First-principles data

Stillinger-Weber (force field) gives ordered Hg0.5Zn0.5Se [P63mc] a bulk elastic modulus of 59 GPa.
MACE-MPA-0 (machine-learned potential) predicts that Co1 Ge1 Ir1 Si1 [P21] has a bulk elastic modulus of 216 GPa.
SevenNet-0+D3(BJ) (machine-learned potential) gives ordered ZnSn0.5Ge0.5O3 [C2/m] a bulk elastic modulus of 119 GPa.
MACE-MPA-0+D3(BJ) (machine-learned potential) predicts that ordered Hf0.5Zr0.375Ti0.125S2 [P-3m1] has a bulk elastic modulus of 44 GPa.
SevenNet-0 (machine-learned potential) gives ordered Mg0.5Cd0.5S0.5Se0.5 [P3m1] a bulk elastic modulus of 45 GPa.
SevenNet-0 (machine-learned potential) gives Ge1 In1 O7 Si1 Y1 [P1] a bulk elastic modulus of 126 GPa.
MACE-MPA-0 (machine-learned potential) gives Mg8S6TeSe [Pm] a bulk elastic modulus of 49 GPa.
PET-OMat-S (machine-learned potential) predicts that Au1 In1 Te2 [P3m1] has a bulk elastic modulus of 34 GPa.
PET-MAD-S 1.6 (machine-learned potential) predicts that Au2Ag7In3 [Amm2] has a bulk elastic modulus of 74 GPa.
MACE-MPA-0 (machine-learned potential) gives ordered Mo1.5W0.5Pt3Au3 [I4mm] a bulk elastic modulus of 188 GPa.
PET-OMat-S (machine-learned potential) predicts that PdPt3S4 [Fmmm] has a bulk elastic modulus of 106 GPa.
PBE gives C3 Ge5 [P-43m] a bulk elastic modulus of 121 GPa.
WC predicts that ordered Mg0.5Cd0.5SiAs2 [I-4] has a bulk elastic modulus of 64 GPa.
EAM (force field) predicts that Fe2PtNi9 [Cmmm] has a bulk elastic modulus of 179 GPa.
PBEsol gives Ga4Al2PN5 [C2] a bulk elastic modulus of 163 GPa.
PBE gives ordered Cd0.4Hg0.6Se0.4Te0.6 [Cm] a bulk elastic modulus of 37 GPa.
MACE-MPA-0 (machine-learned potential) predicts that Cu1 In1 O6 Sn2 [R3] has a bulk elastic modulus of 113 GPa.
PBE+D3(BJ) predicts that Nb2SeS3Br4 [Cm] has a bulk elastic modulus of 26 GPa.
PBE gives HfZrCN [P3m1] a bulk elastic modulus of 235 GPa.
PET-OMat-S (machine-learned potential) gives Hf3Zr2TiN6 [P2/m] a bulk elastic modulus of 243 GPa.
PET-OMat-S (machine-learned potential) gives Ru2HgSi [P4/mmm] a bulk elastic modulus of 170 GPa.
MACE-MPA-0+D3(BJ) (machine-learned potential) gives Al4AsP3O16 [I-4] a bulk elastic modulus of 19 GPa.
PBEsol gives Pd1 Ru3 [Pm-3m] a bulk elastic modulus of 309 GPa.
SevenNet-l3i5 (machine-learned potential) gives ordered Mg0.25Zn0.5Cd0.25O [Pm] a bulk elastic modulus of 114 GPa.
LDA predicts that dicalcium silicide [Fm-3m] has a bulk elastic modulus of 42 GPa.
PET-OMat-S (machine-learned potential) predicts that ordered Pt2Si0.75Ge0.25 [I4/mmm] has a bulk elastic modulus of 195 GPa.
PET-MAD-S 1.6 (machine-learned potential) gives ordered In0.5Al0.5P [Cm] a bulk elastic modulus of 71 GPa.
SevenNet-l3i5 (machine-learned potential) gives 3C-carborundum a bulk elastic modulus of 196 GPa. In experiments on SiC (F-43m), the bulk modulus is 221 GPa (zinc-blende (B3, 3C), powder, 300 K, in situ synchrotron XRD).
PET-OMat-S+D3(BJ) (machine-learned potential) predicts that ordered PbMg2I5.5Br0.5 [Pm] has a bulk elastic modulus of 16 GPa.
PBE predicts that Ag1 Br1 Cl3 Li3 [I4mm] has a bulk elastic modulus of 26 GPa.
PBEsol gives Al4 Ga1 In1 P6 [P3m1] a bulk elastic modulus of 83 GPa.
PBE+D3 predicts that Bi1 S1 Sb1 Te2 [C2/m] has a bulk elastic modulus of 26 GPa.